SevenNet-l3i5 (machine-learned potential) predicts that IrKTe<sub>2</sub> (P-3m1, no. 164) has a minimum optical phonon frequency ω<sub>min</sub> at the Γ point (imaginary modes negative) of 74.92 cm⁻¹.
PET-MAD-S 1.6 (machine-learned potential) predicts that Al<sub>2</sub>ZnCuY (I4mm, no. 107) has a mean atomic volume of 17.7 Å³/atom.
DFT (LDA) predicts that LaAs<sub>2</sub>O<sub>4</sub>I (P4/mmm, no. 123) has a formation enthalpy of -1.96 eV per atom.
DFT-PBEsol predicts that CaAgP (P63/mmc) has a minimum optical phonon frequency ω<sub>min</sub> at the Γ point (imaginary modes negative) of 28.54 cm⁻¹.
PET-MAD-S 1.6 (machine-learned potential) predicts that Zr4Nb4Al3Ga (Amm2) has a formation enthalpy of -0.38 eV per atom.
DFT-HSE06 predicts that ZnMg<sub>2</sub>O<sub>3</sub> (Immm, no. 71) (+3.6% shear deformation between [010] and [100]) has a calculated direct band gap of 5.218 eV.
MN15-L gives AlPtMo<sub>5</sub>Nb (Pmm2, no. 25) a calculated E<sub>g</sub> of 0.00 eV.
OFR2 predicts that ScS (P63/mmc) has a mean atomic volume of 17.7 Å³/atom. In experiments on ScS (Fm-3m), the volume is 17.23 Å³/atom (diffraction).
r2SCAN+D3(BJ) gives MgCsRbBrCl<sub>3</sub> (I4mm, no. 107) (remark: doubtful: it includes the strain energy of another functional's geometry) a mixing enthalpy with respect to I4mm RbCsMgCl<sub>4</sub> and I4mm RbCsMgBr<sub>4</sub> of -10.81 meV/atom.
DFT-PBEsol predicts that MoLu<sub>3</sub>O<sub>6</sub> (R-3, no. 148) (remark: doubtful) has a formation enthalpy of -3.04 eV per atom.
DFT-PBEsol predicts that GePtO<sub>4</sub> (Cmmm, no. 65) has a formation enthalpy of -1.12 eV per atom.
PET-OMAD-S (machine-learned potential) predicts that HfLaN<sub>2</sub> (R-3m, no. 166) has a mean atomic volume of 14.1 Å³/atom.
DFT-PBEsol predicts that ZnAg<sub>3</sub>La<sub>2</sub> (Cm, no. 8) (remark: without LO-TO splitting) has a highest optical phonon frequency at Γ of 166 cm⁻¹.
AM05 predicts that LuAsSSe<sub>3</sub> (P1, no. 1) has a formation enthalpy of -0.61 eV per atom.
DFT-r2SCAN gives La<sub>4</sub>Ba<sub>3</sub>O<sub>9</sub> (R3, no. 146) a max. Γ phonon freq. (computed cell) of 594.8 cm⁻¹.
r2SCAN+D3(BJ)-ATM gives BiAg<sub>5</sub>Ba<sub>2</sub>Se<sub>3</sub>S<sub>3</sub> (Cm, no. 8) a hole effective mass (harmonic mean over directions) of 1.001 m0.
DFT (LDA) predicts that Mo<sub>4</sub>TaHf (Cmmm, no. 65) has a density of states N(E) averaged over approximately E<sub>F</sub> ± 0.2 eV of 0.515 states/eV per atom.
DFT-HSE06 gives Ni3Se4O2 (R3) (remark: doubtful: it includes the strain energy of another functional's geometry) a mixing enthalpy with respect to P-3m1 NiO<sub>2</sub> and P-3m1 NiSe<sub>2</sub> of 110.1 meV/atom.
PET-MAD-S 1.6 (machine-learned potential) gives scheelite WSrO<sub>4</sub> (ε = +1.6% along [110], all other strain components zero) an energy difference ΔE with respect to the unstrained lattice of 1.523 meV/atom and a tension-positive uniaxial stress of 2.038 GPa.
rSCAN predicts that In2AlNP2 (P3m1) has a mean atomic volume of 20.2 Å³/atom.
DFT-HSE06 predicts that Ru<sub>4</sub>LuYGe<sub>2</sub>Si<sub>2</sub> (Amm2, no. 38) has a density of states N(E) averaged over approximately E<sub>F</sub> ± 0.4 eV of 0.339 states/eV per atom and a max. Γ phonon freq. (computed cell) of 406.4 cm⁻¹.
DFT-PBEsol gives NbLuMg<sub>2</sub>O<sub>6</sub> (R3, no. 146) an elastic stiffness c33 of 233.4 GPa, an elastic stiffness c44 of 78.52 GPa, a Hill-averaged Poisson ratio of 0.279, an isotropic aggregate V<sub>P</sub> of 6.519 km/s, a shear sound speed (polycrystalline) of 3.607 km/s and a θ<sub>D</sub> from elastic constants of 531.9 K.
RPA@r2SCAN predicts that BaCa3O4 (Pm-3m) has a formation enthalpy of -2.95 eV per atom.
DFT-HSE06 predicts that AuNiAg<sub>4</sub> (P4/mmm, no. 123) (remark: without LO-TO splitting) has a highest optical phonon frequency at Γ of 204 cm⁻¹.
PET-OMAD-S (machine-learned potential) predicts that Pd<sub>6</sub>TaSb (P4/mmm, no. 123) has a mean atomic volume of 15.5 Å³/atom.
DFT-r2SCAN gives RuMo (Pmma, no. 51) a density of states N(E) averaged over approximately E<sub>F</sub> ± 0.2 eV of 1.116 states/eV per atom, a mean magnitude of the group velocity on the Fermi surface of 3.857 10⁵ m/s, a direction-averaged Drude plasma frequency of 6.724 eV and a product of resistivity and electron mean free path, averaged over directions of 5.724 10⁻¹⁶ Ω m².
AM05 gives NaLi5Br2I4 (Cmmm) a hole effective mass (harmonic mean over directions) of 0.944 m0.
DFT-r2SCAN predicts that PdCu6Ge (P-6m2) has an electrical resistivity at 300 K of 8.8 micro-ohm cm.
MACE-MPA-0 (machine-learned potential) gives NiSc<sub>2</sub>Mg<sub>2</sub> (I4/mmm, no. 139) a shear modulus (VRH average) of 30.05 GPa, a Hill Young's modulus E<sub>H</sub> of 76.40 GPa, an elastic stiffness c11 of 106.2 GPa, an elastic stiffness c12 of 29.09 GPa, an elastic stiffness c13 of 40.86 GPa and an elastic stiffness c33 of 71.82 GPa.
DFT-r2SCAN gives AuRb<sub>2</sub>Cl (R-3m, no. 166) a minimum optical phonon frequency ω<sub>min</sub> at the Γ point (imaginary modes negative) of 54.25 cm⁻¹.
BEEF-vdW predicts that Ca3InO (Pm-3m) has a mean atomic volume of 23.9 Å³/atom.
PET-OMat-S (machine-learned potential) predicts that Ga5Al3Sb4As4 (Amm2) (+1.5% uniaxial strain along [100]) has a minimum optical phonon frequency ω<sub>min</sub> at the Γ point (imaginary modes negative) of 50.71 cm⁻¹.